{"formula": "HfNb₂CN₂", "sg": "P3m1", "xc": "optB88-vdW", "average DOS within approximately ±0.2 eV of the Fermi level [states/eV per atom]": 0.419}
{"formula": "Ni₄GeSi", "sg": "P-6m2", "xc": "SevenNet-l3i5 (machine-learned potential)", "volume per atom [Å^3/atom]": 11.4}
{"formula": "zinc-blende CdSe", "sg": "F-43m", "case": "+2% biaxial strain in the (001) plane", "xc": "MACE-MPA-0 (machine-learned potential)", "volume per atom [Å^3/atom]": 30.6, "expt.": "unstrained CdSe (P63mc): volume 28.05 Å³/atom (diffraction)"}
{"formula": "Fe₂Ni", "sg": "Fm-3m", "xc": "DFT-PBEsol", "theoretical band-gap energy [eV]": 0.00}
{"formula": "AgYOS", "sg": "Pmm2", "xc": "DFT-PBE", "average electron effective mass [m_e]": 0.47}
{"formula": "Co₃SeSi₂S", "sg": "R3m", "xc": "PET-OMat-S (machine-learned potential)", "enthalpy of formation [eV per atom]": -0.21}
{"formula": "cubic KTaO₃", "case": "uniaxial strain ε = +1.5% along [110]", "xc": "HSE06@PBE", "theoretical direct band gap [eV]": 4.469, "expt.": "unstrained KTaO3 (Pm-3m): smallest direct gap 4.35 eV (single crystal, spectroscopic ellipsometry)"}
{"formula": "cubic perovskite KGeI₃", "xc": "DFT-r2SCAN", "unit-cell parameter a [Å]": 5.878, "volumetric mass density [g/cm3]": 4.026, "⟨dNN⟩ [Å]": 3.183}
{"formula": "InP", "case": "uniaxial strain ε = +2.4% along [001]", "xc": "Vashishta (force field)", "volume per atom [Å^3/atom]": 25.4, "expt.": "unstrained InP (F-43m): volume 25.27 Å³/atom (diffraction)"}
{"formula": "BiSbSeTe₂", "sg": "Imm2", "xc": "rev-vdW-DF2", "enthalpy of formation [eV per atom]": -0.09}
{"formula": "Mo4S4SeTe3", "sg": "P3m1", "case": "+3% shear strain between [11-20] and [1-100]", "xc": "PBE+D3(BJ)", "total energy per atom referenced to zero strain [meV atom⁻¹]": 4.095, "σ_shear [GPa]": 2.168}
{"formula": "HfRuN2", "sg": "P3m1", "case": "on the lattice of HfNbN2", "xc": "DFT-PBEsol", "theoretical band-gap energy [eV]": 0.00}
{"formula": "InAu₃O₂", "sg": "R-3m", "xc": "MS2", "average DOS within approximately ±0.2 eV of the Fermi level [states/eV per atom]": 0.021}
{"formula": "cinnabar-type HgTe", "xc": "DFT-PBE", "directionally averaged hole effective mass (harmonic mean) [m_e]": 0.674, "expt.": "HgTe (F-43m): hole mass 0.5 m_e"}
{"formula": "Fe2SeTe", "sg": "P3m1", "xc": "revPBE", "remark": "doubtful: it includes the strain energy of another functional's geometry", "enthalpy of formation [eV per atom]": 0.13}
{"formula": "Co₄B₃", "sg": "C2/c", "xc": "MACE-MPA-0 (machine-learned potential)", "lowest zone-centre optic mode frequency (negative when imaginary) [cm-1]": 99.15}